First-principles data

We ran DFT-PBE on Ru2YSi2 (I4/mmm) (12 GPa) and found that its lowest optical-branch frequency at the BZ center (negative for an imaginary mode) is 157.9 1/cm.
We ran DFT-PBEsol on ZnY4As4O (P-43m) (at the lattice parameters of Y4ZnP4O) and found that its theoretical band gap is 0.0 eV.
When γ-Ag3SI is calculated with r²SCAN+D4, the cell volume per atom is 23 Å3/atom. As measured, Ag3SI (R3) has a volume of 23.27 Å³/atom (diffraction).
We ran GW (G0W0@PBE) on antifluorite Rb2Se (Fm-3m) (+2.4% equibiaxial strain in (110), other strain components zero) and found that its theoretical minimum direct band gap is 3.353 eV.
We ran PET-OMat-S (machine-learned potential) on ordered Ni3Ge0.5Si0.5 (P4/mmm) (under biaxial strain of -2.4% in the (001) plane) and found that its cell volume per atom is 11 Å3/atom.
We ran PET-OMat-S (machine-learned potential) on Fe3Pt2Co3 (P-4m2) and found that its formation energy is -0.1 eV atom⁻¹.
We ran DFT-PBE on FeTlCs2F6 (Fm-3m) (applied [110]–[001] shear of +1.12%) and found that its magnetic moment is 0.5 Bohr magnetons per atom.
When B1 AlN (under biaxial strain of -1.6% in the (111) plane) is calculated with GW (G0W0@PBE), the theoretical minimum direct band gap is 7.677 eV. As measured, AlN (F-43m) has a smallest direct gap of 5.93 eV (film, spectroscopic ellipsometry).
We ran DFT-PBEsol on GeTiO4 (F-43m) (remark: doubtful) and found that its average distance from each atom to its closest neighbor is 1.761 Å.
When Al2CTe (R3m) (applied [1-100]–[0001] shear of +4.5%) is calculated with PET-OMat-S (machine-learned potential), the ΔE vs. the undeformed cell is 2.293 meV atom⁻¹ and the shearing stress is 0.864 GPa.
We ran DFT-PBE on KTiOTe (Pmm2) (+2% biaxial strain in the (010) plane, other dimensions held) and found that its mean density of states in a window of roughly ±0.2 eV centred on EF is 0.568 states/eV per atom, its mean magnitude of the group velocity on the Fermi surface is 1.739 10⁵ m/s, its spin polarization near the Fermi level is 81.44 %, its maximum local spin moment is 0.894 μ_B, its ΔE vs. the undeformed cell is 5.705 meV atom⁻¹ and its average in-plane normal stress (+ tensile, − compressive) is 1.652 GPa.
We ran BLYP on HfZr2O6 (I4/mmm) (4.5 GPa) and found that its theoretical minimum direct band gap is 3.582 eV.
When ScTlZnO4 (R3m) is calculated with SevenNet-l3i5+D3(BJ) (machine-learned potential), the bulk modulus B is 135 GPa.
We ran revPBE on AlRu8Ta3 (R3m) and found that its mean density of states in a window of roughly ±0.4 eV centred on EF is 1.083 states/eV per atom.
When MnZnSeTe (R-3m) (magnetic moments reversed on every other (10-10) plane) is calculated with DFT-PBEsol, the mean density of states in a window of roughly ±0.4 eV centred on EF is 0.341 states/eV per atom, the maximum local spin moment is 4.456 μ_B and the energy relative to the FM-initialized state is -41.75 meV per Mn atom.
We ran DFT-PBE on Ba2SrHf3O9 (P-3m1) and found that its formation energy is -3.4 eV atom⁻¹.
When TiTa5Ru6 (P2/m) is calculated with RPBE, the mean density of states in a window of roughly ±0.4 eV centred on EF is 0.612 states/eV per atom.
We ran DFT-PBEsol on Ba2SbTaO6 (R-3) (remark: doubtful) and found that its direction-averaged hole mass mh (harmonic mean) is 0.347 m_0.
We ran DFT-PBEsol on In2Ni3S2 shandite ([0001] axis strained uniaxially by +3%) and found that its mean density of states in a window of roughly ±0.2 eV centred on EF is 0.533 states/eV per atom.
When Mo6BC3 (Amm2) is calculated with PET-OMAD-S (machine-learned potential), the bulk modulus B is 317 GPa.
We ran GFN1-xTB (tight binding) on ordered Ge0.5Si2.5C (Pmm2) (under biaxial strain of -0.5% in the (001) plane) and found that its cell volume per atom is 16 Å3/atom.
We ran DFT-PBEsol on ordered Ga0.8Al0.2Bi (I-4) and found that its formation energy is 0.1 eV atom⁻¹.
When WC-type NbN (under biaxial strain of -1% in the (0001) plane) is calculated with LDA+SOC, the theoretical band gap is 0.0 eV. In experiments on unstrained NbN (phase not stated), the band gap is 0 eV (a metal, no gap).
We ran SevenNet-0 (machine-learned potential) on ordered In0.5Al0.5P0.5Sb0.5 (R3m) and found that its lowest optical-branch frequency at the BZ center (negative for an imaginary mode) is 62.64 1/cm.
We ran MACE-MPA-0 (machine-learned potential) on CsBiO2 (R-3m) and found that its shear modulus (VRH average) is 30.96 GPa, its Hill Young's modulus EH is 79.20 GPa, its elastic stiffness constant C11 is 118.1 GPa, its elastic stiffness constant C12 is 41.53 GPa, its elastic stiffness constant C13 is 31.61 GPa and its elastic stiffness constant C33 is 96.93 GPa.
When Rb2SnI6 (Fm-3m) (+2.4% biaxial strain in the (001) plane) is calculated with hybrid DFT (HSE06), the theoretical minimum direct band gap is 0.911 eV.
When CsGeI2Br (P4/mmm) is calculated with PET-MAD-S 1.6 (machine-learned potential), the lowest optical-branch frequency at the BZ center (negative for an imaginary mode) is -119.6 1/cm.
When α-FeBiO3 ([0001] axis strained uniaxially by +1%) is calculated with MACE-MPA-0 (machine-learned potential), the cell volume per atom is 13 Å3/atom. In experiments on unstrained FeBiO3 (R3c), the volume is 12.36 Å³/atom (296 K, diffraction).
When Pb2ZnSeTe2 (P3m1) (at 6 GPa) is calculated with DFT-PBE, the theoretical band gap is 0.0 eV.
We ran PET-MAD-S 1.6 (machine-learned potential) on Mo3Ru3P2 (Pm) (remark: without LO-TO splitting) and found that its highest Γ-point phonon frequency is 445 1/cm.
We ran PET-MAD-S 1.6 (machine-learned potential) on ordered InP0.75As0.25 (Pmm2) and found that its formation energy is -0.4 eV atom⁻¹.
We ran DFT-PBEsol on NiPt3Ge2Si2 (Pm) (under biaxial strain of +1.5% in the (001) plane) and found that its cell volume per atom is 15 Å3/atom.